Calculated properties

At the r2SCAN level, CrMn3P4 in Pm shows a compression modulus of 32 GPa.
According to PBEsol+DMFT at 600 K with a fixed double counting, paramagnetic, TiFeGe in P-62m has a charge gap of the paramagnetic DMFT solution of 0.0 eV, a correlation-induced mass enhancement calculated with DMFT of 2.52, a DMFT-calculated electronic heat capacity coefficient per f.u. of 21.9 mJ/(mol K²), a maximum DMFT instantaneous local moment √⟨m_z²⟩ of 1.96 μB and a largest long-lived local moment along one axis in paramagnetic DMFT of 1.00 μB.
At the r2SCAN level, ZrNb2C3 in P-3m1 shows a G of 204 GPa and a Young's modulus of elasticity of 493 GPa.
At the HSE06 level, LiGdCl4 in I4_1/a shows a calculated E_gap of 5.82 eV.
According to PBEsol, CaAg2Ge2 in I4/mmm (compare: mixture) has a volume V from the PBE functional revised for solids (PBEsol) of 19.84 Å3/atom and a PBEsol formation enthalpy ΔHf at 0 K of -0.351 eV atom⁻¹. Experiment gives CaAg2Ge2 (I4/mmm) a volume of 20.49 Å³/atom (diffraction).
At the r²SCAN+U level, a (10-2) slab of BaMgCrF7 in P2_1/c shows a valence band maximum below the vacuum level of 6.78 eV.
According to G0W0@r²SCAN, BaSn3S4 in P2_1/m has a calculated minimum direct gap minus fundamental gap from G0W0, excluding exciton binding of 0.00 eV.
According to r2SCAN, a (111) slab of In2Ti2O7 in C2/m has an E_surf of 1.07 J m-2.
At the r2SCAN level, a (011) slab of Ag2HgGeTeSe3 in P1 shows an E_surf of 0.21 J m-2.
According to r²SCAN+U, V4O7F5 in P1 has a compression modulus of 27 GPa.
According to r2SCAN, the (0001) surface of MgZrO3 in R-3 has an E_surf of 1.06 J m-2.
According to r²SCAN+rVV10, Bi3AsTe3 in P2_1/m has an atomic volume of 33.4 Å3/atom.